Computed values

[DFT-PBEsol] SrAg2SeTe (space group P3m1, No. 156) (remark: doubtful: the gap is so narrow that the bands may be inverted): m_e* = 0.07 m_e
[HSEsol] CuNiSb (space group P4/nmm, No. 129): calculated energy gap = 0.00 eV
[PBEsol+U] YIr (space group P63/mmc, No. 194), using the LaIr cell parameters: average v_F = 3.038 10⁵ m/s
[HISS] Be2CuAlTe4 (space group I-42m, No. 121): calculated direct gap E_g,dir = 2.751 eV
[PET-MAD-S 1.6 (machine-learned potential)] Pb3Sn2Se4Te (space group R3m, No. 160), under +2.25% shear between [0001] and [1-100]: lowest zone-center optical phonon frequency (negative if imaginary) = 16.04 cm⁻¹
[PET-MAD-S 1.6 (machine-learned potential)] Sn3Si5 (space group R3m): modulus of rigidity (Hill average) = 32.43 GPa, Hill Young's modulus E_H = 83.04 GPa, elastic stiffness coefficient c11 = 105.0 GPa, elastic stiffness coefficient c12 = 40.73 GPa, elastic stiffness coefficient c13 = 36.38 GPa, elastic stiffness coefficient c33 = 131.9 GPa
[OFR2] Hf3Rh6Zn2Ga (space group Immm, No. 71): density of states within about 0.4 eV of the Fermi energy = 0.462 states/eV per atom
[DFT-PBEsol] Hf2NbBi (space group P4/mmm, No. 123), using the Hf2NbSb cell parameters: lowest zone-center optical phonon frequency (negative if imaginary) = 100.7 cm⁻¹
[EV93] Sc6AlN7 (space group R-3, No. 148): one-third of the trace of the high-frequency dielectric tensor = 10.16, zero-frequency electronic refractive index (directional average) = 3.188
[SCAN+rVV10] VNi2Pd (space group P4/mmm, No. 123): density of states within about 0.4 eV of the Fermi energy = 0.884 states/eV per atom, spin polarization P close to the Fermi level = 76.80 %, largest local spin magnetic moment μ_spin = 1.294 μB, alloy formation enthalpy from the Pm-3m parent compounds VPd3 and VNi3 = 40.50 meV atom⁻¹
[MACE-MPA-0 (machine-learned potential)] NbAg5 (space group P4/mmm, No. 123): lowest zone-center optical phonon frequency (negative if imaginary) = 46.56 cm⁻¹
[DFT-PBEsol] iron thiogallate (FeGa2S4) (space group P-42m, No. 111) (remark: not the ground state): density of states within about 0.2 eV of the Fermi energy = 0.284 states/eV per atom, spin polarization P close to the Fermi level = -99.96 %, modulus of rigidity (Hill average) = 30.24 GPa, Hill Young's modulus E_H = 76.36 GPa, elastic stiffness coefficient c11 = 78.31 GPa, elastic stiffness coefficient c12 = 48.08 GPa
[DFT-HSE06] Ga4CO4 (space group I-4, No. 82), uniaxial strain ε = +1.5% along [110]: calculated energy gap = 3.46 eV
[r2SCAN+rVV10] BaWO3 (space group Pm-3m, No. 221): V/N = 13.1 Å³/atom
[DFT-HSE06] Zr4InGeN2 (space group P-6m2, No. 187): V/N = 16.5 Å³/atom
[DFT (LDA)] MgCd2STe2 (space group Cm): E_form = -0.64 eV per atom
[DFT-PBEsol] MgSn3S2Se2 (space group R3m, No. 160): calculated energy gap = 0.00 eV
[TM] TiAl2 (space group P6/mmm, No. 191): V/N = 15.7 Å³/atom [observed: TiAl2 (Cmmm): volume = 16.09 Å³/atom (diffraction)]
[HSE06+BSE] AuGeTaO5 (space group C2/c, No. 15): binding energy of the first direct exciton = 0.650 eV, spectral position of the lowest-energy bright exciton = 2.538 eV
[TASK] 3R-YCuO2, uniaxial strain ε = -2% along [11-20]: calculated direct gap E_g,dir = 3.519 eV
[DFT-PBEsol] BaCaPbBi (space group Pmmm, No. 47): V/N = 33.2 Å³/atom
[DFT-HSE06] Cu2InGaSe4 (space group I-4), +1% uniaxial strain along [110]: calculated direct gap E_g,dir = 1.074 eV
[DFT-r2SCAN] Pd3CuSn2 (space group P4/mmm, No. 123): calculated energy gap = 0.00 eV
[DFT-r2SCAN] YNi2Cu4 (space group I4/mmm, No. 139): V/N = 13.3 Å³/atom
[MACE-MPA-0 (machine-learned potential)] BaCd2O3 (space group P-3m1, No. 164) (remark: without LO-TO splitting): highest Γ-point phonon frequency = 394 cm⁻¹
[DFT-r2SCAN] Sn3P4 (space group P-43m, No. 215): m_e* = 0.33 m_e
[DFT-PBEsol] MgCdS2 (space group R3m), at 3 GPa (remark: without LO-TO splitting): highest Γ-point phonon frequency = 361 cm⁻¹
[DFT-HSE06] LuWO4 (space group P2/c, No. 13), at 10 gigapascals (remark: doubtful: the run may have ended in a false, metastable or unconverged electronic or spin state): calculated energy gap = 0.00 eV
[DFT-PBEsol] CsCaH2F (space group P4/mmm, No. 123): E_form = -1.45 eV per atom
[DFT-PBEsol] CdSnGeZnO4 (space group Pm, No. 6): lowest zone-center optical phonon frequency (negative if imaginary) = 62.30 cm⁻¹
[DFT-PBEsol] CaC2N2SeS (space group P-1, No. 2) (remark: doubtful: it relaxed to a cell whose proportions differ from the given one's by over 8%): one-third of the trace of the high-frequency dielectric tensor = 4.075, zero-frequency electronic refractive index (directional average) = 2.019
[r2SCANh+SOC] LaCuSnS3 (space group Ama2, No. 40), using the YCuSnS3 cell parameters (remark: doubtful: a control may not isolate what it is meant to, or may not be quite as described): calculated direct gap E_g,dir = 2.131 eV